Simulation summary

1. Mn<sub>3</sub>CoAs<sub>2</sub> (P4/nmm): r²SCAN net moment 0.69 μB/atom
2. Fe<sub>3</sub>SbO<sub>4</sub>(AsO<sub>4</sub>)<sub>2</sub> (P1): a test of r2SCAN+U's magnetic order (no splitting calculated) mean altermagnetic splitting in HSE06 0.000 eV
3. LiCrMo<sub>2</sub>O<sub>8</sub> (P2): r2SCAN+U largest atomic moment 2.39 μB, magnetisation 0.00 T, lead of parallel spins over the best other order -4 meV per magnetic atom; vs expt.: LiCrMo2O8 (P-1): ordered moment = 2.3 μB (for Cr, low-temperature neutron diffraction)
4. Mn2IrPtAl (Cmmm): r²SCAN volume 14.5 Å³/atom
5. Co<sub>12</sub>P<sub>7</sub> (P-6): r²SCAN net moment 0.00 μB/atom
6. MAB phase Mo<sub>2</sub>AlB<sub>2</sub> (Cmmm): r²SCAN volume 11.1 Å³/atom
7. cobalt distannide (I4/mcm): r²SCAN largest atomic moment 0.59 μB, magnetisation 0.00 T, size of the spin polarisation at Fermi level 0.0 %, lead of parallel spins over the best other order -18 meV per magnetic atom
8. molybdenum trioxide (P4/nmm), start: HSE06: GW (G0W0@HSE06) calculated band gap 1.01 eV; vs expt.: MoO3 (Pnma): band gap = 2.8 eV (powder, diffuse reflectance)